Computed values

Calculations on HfZrTi2Si8 in Cm with LAK yield a N(E) within ~0.4 eV of EF of 0.241 states/eV per atom. With PBE+D3(BJ), we obtain for ordered MoS0.75Se1.25 in Pm (-1% uniaxial strain parallel to [100]) a reciprocal of the direction-averaged inverse hole effective mass of 0.898 m_0, an E_strained − E_unstrained of 1.199 meV/atom and a σ_uniaxial (tensile > 0) of -1.930 GPa. With PBEsol, we obtain for VO2 in Pnma a cell volume per atom of 15.6 Å^3/atom. Experiment gives VO2 (P21/c) a volume of 9.79 Å³/atom (diffraction). With rVV10, we obtain for TiV3O8 in P2/m a heat of formation of -2.71 eV atom⁻¹. Calculations on ScRh6AsP3 in P-6 with MACE-MPA-0 (machine-learned potential) yield a bulk modulus of 181 GPa. With MACE-MPA-0 (machine-learned potential), we obtain for a sheet of SnS2 (remark: without LO-TO splitting) a highest-frequency Γ mode without LO–TO splitting of 319 1/cm. Calculations on LiAgGa2 in Fm-3m with vdW-DF2 yield a heat of formation of -0.12 eV atom⁻¹. With PBEsol, we obtain for CsCl-type RuSi in Pm-3m (+2.4% shear strain between [001] and [110]) a min. optical phonon freq. at Γ (imag. as negative) of 210.3 1/cm. With PBEsol, we obtain for antifluorite Li2Se a cell volume per atom of 17.5 Å^3/atom. In the lab, it shows a volume of 18.05 Å³/atom (diffraction). Calculations on Ni2InSb in Pmn2_1 (+1% uniaxial strain parallel to [100]) with PBE yield a cell volume per atom of 17.1 Å^3/atom. With PBE, we obtain for HfTiN in Cmmm (-3% biaxial strain in the (100) plane) a N(E) within ~0.2 eV of EF of 0.440 states/eV per atom, an E_strained − E_unstrained of 40.51 meV/atom and a ⟨σ∥⟩ (tension positive) of -16.33 GPa. Calculations on ordered Sn1.5Ge0.5C in Cm with r²SCAN yield a computed band gap of 0.00 eV. Calculations on Ge9Sn in R3m with PET-MAD-S 1.6 (machine-learned potential) yield a heat of formation of 0.03 eV atom⁻¹. With PBE, we obtain for FeCo2Si in Fm-3m an average band velocity magnitude at EF of 3.655 10⁵ m/s and a largest local spin magnetic moment μ_spin of 3.016 μB. Experimentally, it has an ordered moment of 2.6 μB (L2_1 full Heusler, for Fe, 300 K, XMCD at L2). With RPBE, we obtain for Zn2SeTe in R3m (-1% uniaxial strain along [0001]) an E_strained − E_unstrained of 0.491 meV/atom and a σ_uniaxial (tensile > 0) of -0.572 GPa. With RPBE, we obtain for TiAl in P4/nmm (+3% uniaxial strain along [110], other dimensions held) a N(E) within ~0.2 eV of EF of 1.026 states/eV per atom and a σ_uniaxial (tensile > 0) of 3.757 GPa. With PBE, we obtain for PbLaFe2O6 in R32 a N(E) within ~0.2 eV of EF of 0.343 states/eV per atom, a spin polarisation of the electronic states near the Fermi level of -47.49 % and a largest local spin magnetic moment μ_spin of 2.791 μB. With RPBE, we obtain for Al8C3Si3 in Cm (biaxial ε∥ = -1%, (001) plane) a N(E) within ~0.4 eV of EF of 0.189 states/eV per atom. Calculations on MnHgS2 in P3m1 with r²SCAN (remark: not the ground state) yield a net spin moment of 1.25 μB per atom. Calculations on SiO2 in I4/mmm (+1% biaxial strain in the (001) plane) with r²SCAN yield a computed band gap of 6.02 eV. Experiment gives unstrained SiO2 (amorphous) a band gap of 8.9 eV (approximate). With HSE06@PBE, we obtain for PbGeSSe in Pmc2_1 (biaxial ε∥ = -0.5%, (010) plane) a computed band gap of 1.19 eV. Calculations on HfTiSi2O8 in I-4m2 with PBE yield a Hill shear modulus of 101.7 GPa, an isotropic Young's modulus in the Voigt–Reuss–Hill (VRH) scheme of 262.8 GPa, a C11 of 374.5 GPa, a C12 of 69.44 GPa and a C13 of 149.8 GPa. With PET-OMAD-S (machine-learned potential), we obtain for TaNb2C3 in Immm (+2% biaxial strain parallel to (001), zero out-of-plane strain) a min. optical phonon freq. at Γ (imag. as negative) of 93.52 1/cm. Calculations on ordered AlP0.2As0.8 in R3m with GFN1-xTB (tight binding) (remark: without LO-TO splitting) yield a highest-frequency Γ mode without LO–TO splitting of 418 1/cm.